DFT results

## Nd2Cr17B3 (R-3m, #166)
PBE results
E_f: 0.16 eV/atom

## TaNbC2 (P4/mmm, #123)
r²SCAN results
E_f: -0.72 eV/atom

## Sn7Ge3Si2 (P3m1, #156)
MACE-MPA-0 (machine-learned potential) results
E_f: 0.09 eV/atom

## Pb2HgSTe2 (P3m1, #156)
r²SCAN results
E_f: -0.29 eV/atom

## In2SiO5 (Pnma, #62)
PBE+D4 results
E_f: -1.99 eV/atom

## Fe5Co6Pt2Ni (P4mm, #99)
PBEsol results
E_f: -0.04 eV/atom

## LiCoGa2 (Fm-3m)
LDA results
E_f: -0.39 eV/atom

## Co2NiSi6 (I4/mmm, #139)
r²SCAN results
E_f: -0.43 eV/atom

## Ir4SiPd (P-6m2, #187)
PBEsol results
remark: doubtful: it includes the strain energy of another functional's geometry
E_f: 0.09 eV/atom

## RhAg (Cmmm, #65)
PBEsol results
E_f: 0.32 eV/atom

## Hf3WO8 (P-4m2)
PBEsol results
E_f: -3.08 eV/atom

## MnFePdNi9 (P4mm, #99)
PET-OMat-S (machine-learned potential) results
E_f: -0.06 eV/atom

## GaGeSiO6 (P2)
PBE+D3(BJ) results
E_f: -1.66 eV/atom

## GaB3N2Sb2 (Pmm2, #25)
r²SCAN results
remark: doubtful: it includes the strain energy of another functional's geometry
E_f: 0.48 eV/atom

## BiVC2 (P63mc)
r2SCAN+D3(BJ) results
E_f: 0.83 eV/atom

## MnNiS2 (Fd-3m, #227)
PBE results
remark: doubtful: it includes the strain energy of another functional's geometry
E_f: -0.42 eV/atom

## ScGeBi3Se7 (P3m1, #156)
r2SCAN+rVV10 results
E_f: -0.69 eV/atom

## Ta5Nb3C8 (R-3m)
r²SCAN results
E_f: -0.73 eV/atom

## NbAg (Pm-3m, #221)
PBEsol results
E_f: 0.52 eV/atom

## Sc3InN4 (Fmmm, #69)
PBEsol results
E_f: -1.49 eV/atom

## gamma-TiCu (P4/nmm, #129)
PBEsol results
remark: doubtful: it includes the strain energy of another functional's geometry
E_f: -0.14 eV/atom
experiment: formation enthalpy = -19.2 kJ/mol (powder, high-temperature calorimetry)

## HfZrSiGe (Pm)
PET-OMAD-S (machine-learned potential) results
E_f: -0.89 eV/atom

## Fe7Co6Ni (P2/m, #10)
PBEsol results
remark: doubtful: it includes the strain energy of another functional's geometry
E_f: 0.01 eV/atom

## WVO4 (P-6m2, #187)
PBE+D3(BJ) results
E_f: -1.98 eV/atom